Simulation summary

With PBEsol, we obtain for the (0001) face of ilmenite-type ZnSnO<sub>3</sub> (t<sub>film</sub> = 19.1 Å) a calculated band gap of 1.42 eV. When bulk ZnSnO3 (R-3) is measured, the band gap is 3.7 eV (powder, optical absorption). Calculations on the (10-10) surface of Hf2ZrCN2 in P-3m1 (11.3 Å film) with r²SCAN yield a calculated band gap of 0.00 eV. Calculations on RbZnCl<sub>3</sub> in P6<sub>3</sub>/mmc with HSE06 yield a calculated band gap of 5.58 eV. Calculations on C in Fd-3m with PBE0 yield a calculated band gap of 6.09 eV. In experiments on it, the band gap is 5.4 eV (diamond, 0 K). Calculations on ThReB<sub>4</sub> in Cmmm with optB86b-vdW yield a calculated band gap of 0.00 eV. Calculations on Li<sub>2</sub>GaAlO<sub>4</sub> in C2/m with PBEsol yield a calculated band gap of 4.83 eV. With PBEsol, we obtain for Pb<sub>2</sub>P<sub>2</sub>S<sub>7</sub> in C2 a calculated band gap of 1.60 eV. With HSE06@PBE, we obtain for a (101) slab of ZrO<sub>2</sub> (around 15 Å in thickness) a calculated band gap of 5.71 eV.